Zr3In2 [R-3m] | PBEsol | formation energy -0.25 eV per atom
Pt3Co4Ge4 [P3m1] | PBEsol | formation energy -0.23 eV per atom
SrHfS3 (strontium hafnium sulfide) [R-3] | LDA (remark: doubtful: it includes the strain energy of another functional's geometry) | formation energy -1.93 eV per atom
HfAg3 [P4/nmm] | PET-MAD-S 1.6 (machine-learned potential) | formation energy -0.03 eV per atom
Ba3GeS4 [P4/mmm] | BEEF-vdW | formation energy -1.67 eV per atom
Yb2PdAuSb2 [P-4m2] | r2SCAN | formation energy -1.01 eV per atom
PtPdNiSi3 [Pm] | HSE06 (remark: doubtful: it includes the strain energy of another functional's geometry) | formation energy -0.58 eV per atom
AlGa3S4I4 [Cm] | r2SCAN (remark: doubtful: it includes the strain energy of another functional's geometry) | formation energy -0.86 eV per atom
Zr3Ir2RhIn3 [P-62m] | PET-MAD-S 1.6 (machine-learned potential) | formation energy -0.75 eV per atom
Co3Cu3C2 [R32] | PBEsol | formation energy 0.26 eV per atom
BeZn2SSe2 [Imm2] | r2SCAN | formation energy -0.90 eV per atom
Co5CuAg6 [Cmmm] | PBEsol | formation energy 0.43 eV per atom
ZnSn2O5 [C2/c] | HSE06 (remark: doubtful: it includes the strain energy of another functional's geometry) | formation energy -1.54 eV per atom
B2 NiGa [Pm-3m] | PET-OMat-S (machine-learned potential) | formation energy -0.35 eV per atom [experimental value: formation enthalpy -89.7 kJ/mol, or -0.465 eV per atom (give or take 0.02, by high-temperature direct synthesis calorimetry)]
MoRuSi [Pnma] | r2SCAN | formation energy -0.40 eV per atom
VPO5 (vanadyl phosphate) [P4/nmm], initial structure: P4/n | r2SCAN | formation energy -2.45 eV per atom [experimental value: VPO5 (phase not stated): formation enthalpy -1658.5 kJ/mol, or -2.4556 eV/atom (298 K)]
InGa5Sb3As3 [Pmm2] | HSE06 (remark: doubtful: it includes the strain energy of another functional's geometry) | formation energy -0.31 eV per atom
La4TiZrO10 [Amm2] | rSCAN (remark: doubtful: it includes the strain energy of another functional's geometry) | formation energy -3.65 eV per atom
HfZr3Pb2As2 [P-3m1], P-3m1 order with 0% unlike pairs | PBEsol | formation energy -0.68 eV per atom
Co2InAg3Al4 [Amm2] | HSE06 (remark: doubtful: it includes the strain energy of another functional's geometry) | formation energy -0.21 eV per atom
Zn2CdHgSe4 [I-42m] | PET-OMAD-S (machine-learned potential) | formation energy -0.51 eV per atom
Y2Ni4In3 [P-3m1] | PBEsol | formation energy -0.36 eV per atom
Ru4NiPt3Al8 [I4/mmm] | PET-OMat-S (machine-learned potential) | formation energy -0.87 eV per atom
Mn3Fe2Ni2 [Imm2] | r2SCAN (remark: doubtful: it includes the strain energy of another functional's geometry) | formation energy 0.27 eV per atom
WRu3FeSi5 [P4mm] | RPA@r2SCAN | formation energy -0.33 eV per atom
Nb4S6TeSe [Pm] | PET-MAD-S 1.6 (machine-learned potential) (remark: doubtful: it includes the strain energy of another functional's geometry) | formation energy -1.10 eV per atom
Sr3Zn4Si2 [C2/m] | SG4 (remark: doubtful: it includes the strain energy of another functional's geometry) | formation energy -0.32 eV per atom
ZrIr3Ge2Si2 [Pm] | HSE06 | formation energy -0.53 eV per atom
ZrGe (zirconium monogermanide) [P6_3/mmc] | optB88-vdW | formation energy -0.61 eV per atom
Sn3AsO4F3 [R3] | PBEsol | formation energy -1.71 eV per atom
NbCo4Ru5 [P4/mmm] | r2SCAN (remark: doubtful: it includes the strain energy of another functional's geometry) | formation energy 0.22 eV per atom
SrCa3O4 [Pm-3m] | r2SCAN | formation energy -3.14 eV per atom